Computed values

cubic Cu2ZnPd (space group Fm-3m, cubic) was studied in DFT-r2SCAN (remark: doubtful: the cell and its end members may not have kept one structure), where its energy of mixing from CuZn and CuPd in the Pm-3m structure equals -59.47 meV/atom.
Within rVV10, Sb2As2TeSe5 (space group Cm) is found to have a volume of 28.1 Å³/atom.
Within PET-OMat-S (machine-learned potential), orthorhombic CrP (space group Cmcm, orthorhombic) (remark: without LO-TO splitting) is found to have a highest zone-center phonon of 481 cm-1.
Hg6BeS2Se5 (space group R3m) was studied in MACE-MPA-0+D3(BJ) (machine-learned potential) (remark: without LO-TO splitting), where its highest zone-center phonon equals 518 cm-1.
Within DFT-r2SCAN, Ca2AlAsO6 (space group Fm-3m) is found to have a volume of 10.1 Å³/atom.
Within LDA (VWN), Nb2VAu (space group P4/mmm) is found to have a density of states within about 0.2 eV of the Fermi level of 0.918 states/eV per atom and a mean Fermi velocity of 3.759 10⁵ m/s.
Within DFT-PBEsol, tetragonal Ag2BiGaSe4 (space group I-4, tetragonal) is found to have an electron effective mass of 0.38 m_e.
tetragonal ordered InP0.4Sb0.6 (space group I-4m2, tetragonal) was studied in DFT-r2SCAN, where its density equals 5.331 g/cm³, its mean distance to the nearest neighbour equals 2.693 Å, its lattice constant a equals 4.453 Å, its lattice constant c equals 31.45 Å and its mean distance from the In site to its 4 nearest neighbours equals 2.729 Å.
orthorhombic Mg2NiO3 (space group Immm, orthorhombic) (uniaxial [100] strain of -1.5%, laterally clamped) was studied in DFT-PBEsol, where its magnetic moment equals 0.00 μB/atom.
Within PET-OMat-S (machine-learned potential), monoclinic Cd6Se4TeS (space group Cm, monoclinic) is found to have a bulk modulus of 44 GPa.
tetragonal TaTiW4Mo2 (space group P-4m2, tetragonal) was studied in r2SCAN+D3(BJ), where its volume equals 15.8 Å³/atom.
Within DFT-HSE06, rhombohedral Ge3N2 (space group R-3m, rhombohedral) is found to have a lowest optical phonon at the zone centre (negative if imaginary) of -154.1 cm⁻¹.
L12 Ti3Al (space group Pm-3m, cubic) was studied in PBEsol+DMFT, where its largest lasting moment of a d shell in the paramagnet equals 0.223 μB, its largest instantaneous moment of a d shell equals 1.679 μB and its mass enhancement of the quasiparticles equals 1.265.
Within optB86b-vdW, rhombohedral Li3AgCl4 (space group R3m, rhombohedral) ((0001) plane strained biaxially by -1%) is found to have a theoretical band gap of 2.69 eV.
rhombohedral Ti2AlC (space group R3m, rhombohedral) was studied in r2SCAN+SOC (remark: doubtful: it includes the strain energy of another functional's geometry), where its formation energy equals -0.80 eV/atom.
rhombohedral Na2Li2SrP2 (space group R-3m, rhombohedral) was studied in DFT-HSE06, where its theoretical smallest direct gap equals 1.930 eV.
cubic TaRuCoZn (space group F-43m, cubic) was studied in DFT-r2SCAN (remark: doubtful), where its resistivity at 300 K equals 18.0 μΩ cm.
trigonal Sr3Ag2Mg2P4 (space group P-3m1, trigonal) was studied in DFT (LDA), where its volume equals 22.0 Å³/atom.
As measured, ZnP2 (P41212) has a thermal conductivity of 14 W/(m K) (single crystal, 300 K). Within DFT-r2SCAN, ZnP2 (space group Pna21) is found to have a lowest optical phonon at the zone centre (negative if imaginary) of 87.99 cm⁻¹, a mean lattice thermal conductivity at 300 K of 20.92 W/(m K) and a mean lattice thermal conductivity at 300 K with a single isotope of each element of 21.61 W/(m K).
Within DFT-HSE06, orthorhombic Sr2Au (space group Pnnm, orthorhombic) ((010) plane strained biaxially by +2.4%) is found to have a density of states within about 0.2 eV of the Fermi level of 0.558 states/eV per atom, an energy relative to the unstrained cell of 3.937 meV/atom and a mean in-plane stress, positive in tension of 0.597 GPa.
tetragonal ordered Ba0.25Ca0.75Se (space group P4/mmm, tetragonal) (under 4 GPa pressure) was studied in DFT-r2SCAN, where its lattice constant a equals 4.265 Å, its lattice constant c equals 11.94 Å, its density equals 4.386 g/cm³, its mean distance to the nearest neighbour equals 2.904 Å, its shortest distance from Ba to its first shell of neighbours equals 3.016 Å and its longest distance from Ba to its first shell of neighbours equals 3.128 Å.
In experiments on BAs (zincblende, F-43m) at ambient pressure, the refractive index is 3.04 (at 908 nm). Within DFT-r2SCAN, zinc-blende BAs (under 6 GPa pressure) is found to have a mean electronic relative permittivity of 9.183, a long-wavelength refractive index (mean over directions) of 3.030 and a birefringence (extraordinary less ordinary index) of 0.000.
Within HSE06+D3(BJ), Sb2Se2Te (space group R3m) (-3% uniaxial strain along [0001], other dimensions held) is found to have a theoretical smallest direct gap of 0.317 eV, an energy relative to the unstrained cell of 5.119 meV/atom and a uniaxial stress, positive in tension of -2.161 GPa.
rhombohedral PdPt2Bi2 (space group R-3m, rhombohedral) ((0001) plane strained biaxially by +1%) was studied in DFT-HSE06 (remark: without LO-TO splitting), where its highest zone-center phonon equals 165 cm-1.